Calculated properties

Within PET-OMat-S (machine-learned potential), MoSiC2 (P6_3mc, No. 186) is found to have a cell volume per atom of 11.6 A^3/atom.
Within GGA-PBE, the strontium aluminum tin oxide SrAl2SnO6 (R3, No. 146) is found to have a cell volume per atom of 11.1 A^3/atom.
Within PBE+D3, the silver bismuth oxide AgBiO2 (Pmc2_1, No. 26) (+1% isotropic strain within the (001) plane) is found to have a cell volume per atom of 16.3 A^3/atom.
Within rigid-ion Morse (force field), the zinc tin oxide ZnSnO3 (R32, No. 155) (at 5 GPa) is found to have a cell volume per atom of 10.8 A^3/atom.
Within GGA-PBEsol, beta-SbO2 is found to have a cell volume per atom of 12.8 A^3/atom. In the lab, it shows a volume of 12.66 Å³/atom (diffraction).
A15 Zr3Sn was studied in MACE-MPA-0 (machine-learned potential), where its cell volume per atom equals 21.9 A^3/atom. Measurements on Zr3Sn (Pm-3n) find a volume of 22.31 Å³/atom (diffraction).
Within rSCAN, Mo2As3 (C2/m) is found to have a cell volume per atom of 17.4 A^3/atom.
W2SeTe3 (P3m1) (P3m1 order with 20% unlike pairs) was studied in PET-OMat-S+D3(BJ) (machine-learned potential), where its cell volume per atom equals 23.3 A^3/atom.
Within PBE+D3(BJ), GaN (P-6m2) is found to have a cell volume per atom of 10.2 A^3/atom. Experiment gives GaN (P63mc) a volume of 11.52 Å³/atom (diffraction).
alpha-Sc (at 3 GPa) was studied in GGA-PBEsol, where its cell volume per atom equals 22.5 A^3/atom. In experiments on Sc (P63/mmc) at ambient pressure, the volume is 25.00 Å³/atom (diffraction).
Within PET-OMat-S (machine-learned potential), intermetallic Fe2PtNi9 (Cmmm, No. 65) (ε_[100] = -0.8%, uniaxial) is found to have a cell volume per atom of 11.4 A^3/atom.
Within GGA-PBEsol, the manganese cobalt aluminum nitride Mn3Co3Al2N2 (Pmmm, No. 47) is found to have a cell volume per atom of 10.1 A^3/atom.
Within SevenNet-l3i5 (machine-learned potential), NaSb (P63/mmc) (started as wurtzite) is found to have a cell volume per atom of 42.4 A^3/atom. In experiments on NaSb (P21/c), the volume is 29.80 Å³/atom (diffraction).
YLu2ScO6 (R3) was studied in GGA-PBEsol, where its cell volume per atom equals 14.0 A^3/atom.
the titanium vanadium oxide TiVO4 (Cmmm, No. 65) (ε_[001] = -3%, uniaxial) was studied in GGA-PBE, where its cell volume per atom equals 10.2 A^3/atom.
Within GGA-PBEsol, intermetallic RuIr (R-3m, No. 166) is found to have a cell volume per atom of 13.7 A^3/atom.
Within GGA-PBE, intermetallic MnAu4 (I4/m, No. 87) is found to have a cell volume per atom of 17.3 A^3/atom.
Within PET-OMAD-S+D3(BJ) (machine-learned potential), HfGeO4 (I41/a) (+1.5% biaxial strain in the (001) plane) is found to have a cell volume per atom of 10.3 A^3/atom. Experimentally, unstrained HfGeO4 (I41/a) has a volume of 10.34 Å³/atom (diffraction).
CdZnSSe (P3m1) was studied in PBE+D3(BJ), where its cell volume per atom equals 23.8 A^3/atom.
Within MACE-MPA-0 (machine-learned potential), α-BiFeO3 (at 8 GPa) is found to have a cell volume per atom of 12.2 A^3/atom. In the lab, BiFeO3 (R3c) at ambient pressure shows a volume of 12.47 Å³/atom (295 K, diffraction).
zinc-blende BP (F-43m) was studied in r²SCAN, where its cell volume per atom equals 11.6 A^3/atom. Measurements on it find a volume of 11.77 Å³/atom (diffraction).
Within PBE+D3(BJ), the tin tungsten sulfide SnWS4 (P-6m2, No. 187) (at 1 GPa) is found to have a cell volume per atom of 19.0 A^3/atom.
Within r²SCAN, cubic BaTiO3 (Pm-3m, No. 221) is found to have a cell volume per atom of 12.9 A^3/atom. When BaTiO3 (Pm-3m) is measured, the volume is 13.14 Å³/atom (298 K, diffraction).
Within PBE+D3(BJ), Bi2Sr2MgCu2O8 (I4/mmm, No. 139) (at 1.5 GPa) is found to have a cell volume per atom of 13.6 A^3/atom.